First-principles data

Formula  Space group  System  Theory  Remark  Result  experimental value
ordered CdSe0.5Te0.5  R-3m, no. 166  -1.2% uniaxial strain along [0001]  DFT-PBEsol  -  average volume per atom 24.6 Å^3/atom  -
ordered Hf0.5Zr0.5NbO4  Pm, no. 6  +1.5% uniaxial strain along [001]  DFT-PBEsol  -  E_strain 1.072 meV/atom; uniaxial stress σ (positive in tension) 2.459 GPa  -
ordered Zr0.25Ti0.75O2  P-4m2, no. 115  -  DFT-PBE  -  calculated bandgap energy 2.08 eV  -
TiSi2O6  C2, no. 5  -  HSE03  -  calculated Eg (direct) 5.838 eV  -
Cu2MnSnSe4  Pmm2, no. 25  -  DFT-PBE  -  density 5.256 g/cm3; mean nearest-neighbor separation 2.465 Å  Cu2MnSnSe4 (tetragonal, I-42m): density = 5.43 g/cm³ (X-ray density)
ordered Ba1.5Sr0.5OI2  Cm, no. 8  -  DFT-PBE  doubtful  hole effective mass (harmonic mean over directions) 1.387 m0  -
ordered Sn0.3Si0.7  R3m, no. 160  -  PET-OMAD-S (machine-learned potential)  -  average volume per atom 24.0 Å^3/atom  -
ordered W0.5Mo0.5STe  P-6m2, no. 187  +1.6% biaxial strain in the (0001) plane  rVV10  -  cell length a 3.453 Å; lattice parameter c 13.22 Å; density 7.287 g/cm3; mean nearest-neighbor separation 2.623 Å; minimum distance from W to its nearest neighbors 2.748 Å; longest W–X distance (X = first-shell neighbor) 2.748 Å  -
LiNbO3-type MgSiO3  -  +3% uniaxial strain along [0001]  DFT-PBEsol  -  calculated bandgap energy 4.59 eV  unstrained MgSiO3 (enstatite, Pbca): band gap = 8.8 eV (300 K, normal-incidence specular reflectance)
ZnGeN2  R3m  -  PBE+D3(BJ)  -  GH 76.00 GPa; Young's modulus (Voigt–Reuss–Hill average) 196.1 GPa; C11 274.2 GPa; C12 113.1 GPa; C13 78.81 GPa; C33 309.8 GPa  -
NaLuVO4  Pbcm, no. 57  -  PBE+U  -  cell length a 11.68 Å; b-axis lattice constant 5.483 Å; lattice parameter c 5.353 Å  -
Lu2MoN2O2  P-6m2, no. 187  at 2.5 GPa  SevenNet-0 (machine-learned potential)  -  average volume per atom 14.0 Å^3/atom  -
In2GaSb2As  Imm2, no. 44  -  DFT (r2SCAN)  -  GH 27.66 GPa; Young's modulus (Voigt–Reuss–Hill average) 70.30 GPa; Poisson's ratio (Voigt–Reuss–Hill average) 0.271; Vickers hardness predicted by an empirical model 4.177 GPa; aggregate compressional wave velocity VP 3.963 km/s; S-wave velocity of the polycrystalline material 2.223 km/s  -
Na4MnCu3F12  Im-3m, no. 229  -  PBE+U  -  net spin moment 0.10 μB per atom  -
BaCr2Fe2O7  R32, no. 155  -  PBE+U  -  maximum spin magnetic moment on a single atom 4.140 μB  -
ZnTiFeO4  P4_122, no. 91  -  PBE+U  -  formation enthalpy -2.41 eV/atom  -
AsTaO4  Pnna, no. 52  -  DFT-PBE  doubtful  average electron effective mass 0.89 m0  -
L12 AuCu3  -  +2% uniaxial strain along [001]  CHGNet 0.3.0 (machine-learned potential)  -  average volume per atom 13.5 Å^3/atom  unstrained AuCu3 (Pm-3m): volume = 13.08 Å³/atom (diffraction)
Cr3PtN  Pm-3m  +2.4% biaxial strain in the (111) plane  DFT-PBE  -  net spin moment 0.37 μB per atom  -
Ga3AlP4  P3m1  -  PET-MAD-S 1.6 (machine-learned potential)  -  average volume per atom 20.3 Å^3/atom  -
B2 CoAl  -  -0.5% biaxial strain in the (110) plane  DFT (r2SCAN)  without LO-TO splitting  highest-frequency Γ mode without LO–TO splitting 358 cm^-1  -
matlockite-type LaOI  -  -  DFT (r2SCAN)  -  average volume per atom 27.6 Å^3/atom  volume = 26.12 Å³/atom (diffraction)
ordered Hg0.5Mg0.5Se  P3m1, no. 156  P3m1 order with 38% unlike pairs  DFT (r2SCAN)  -  formation enthalpy -0.84 eV/atom  -
SnO2  P3_121, no. 152  +0.5% biaxial strain in the (10-10) plane  DFT-PBE  -  lattice parameter c 6.416 Å; density 4.498 g/cm3; mean nearest-neighbor separation 1.968 Å; minimum distance from O to its nearest neighbors 1.968 Å; longest O–X distance (X = first-shell neighbor) 1.976 Å; (10-10) out-of-plane strain -0.465 %  unstrained SnO2 (phase not stated): density = 6950 kg/m³ (tetragonal)
Mg5Zn3Se8  R3m  -  optB88-vdW  -  calculated bandgap energy 0.19 eV  -
ordered Ta0.75Nb0.25NO  Cm, no. 8  -  DFT (r2SCAN)  doubtful  hole effective mass (harmonic mean over directions) 1.216 m0  -
Cd3HgS4  P3m1  +1% uniaxial strain along [11-20]  MACE-MPA-0+D3(BJ) (machine-learned potential)  -  average volume per atom 25.6 Å^3/atom  -
ordered InAs0.5Sb0.5  P4mm, no. 99  started as Pmm2  TPSS  doubtful: it includes the strain energy of another functional's geometry  total-energy difference E − E_P4mm 0.02 meV/atom  -
1T-HfS2  P-3m1, no. 164  +0.75% shear strain between [1-100] and [0001]  HSE06@PBE  -  calculated Eg (direct) 2.795 eV  -
LaAl2NbO7  Cmcm, no. 63  -  MACE-MPA-0 (machine-learned potential)  without LO-TO splitting  highest-frequency Γ mode without LO–TO splitting 845 cm^-1  -
LaTiBiO6  P312, no. 149  -  SevenNet-l3i5 (machine-learned potential)  -  lowest zone-centre optic mode frequency (negative when imaginary) 77.07 cm^-1  -
GeSi5N8  Pm  -3% uniaxial strain along [010]  PET-OMAD-S (machine-learned potential)  -  average volume per atom 10.6 Å^3/atom  -